Calculated properties

zinc-blende InP, +2% (001) biaxial strain; Vashishta (force field); atomic volume: 25.7 Å^3/atom [experiment: unstrained InP (F-43m): volume 25.03 Å³/atom (diffraction)]
CdZnS2 (space group P3m1); DFT (PBE); lattice parameter a: 4.002 Å; length of lattice vector c: 6.617 Å; ρ: 4.377 g cm⁻³; avg. NN distance r_NN: 2.409 Å; minimum first-shell distance around Zn: 2.351 Å; first-shell Zn bond distance (max.): 2.420 Å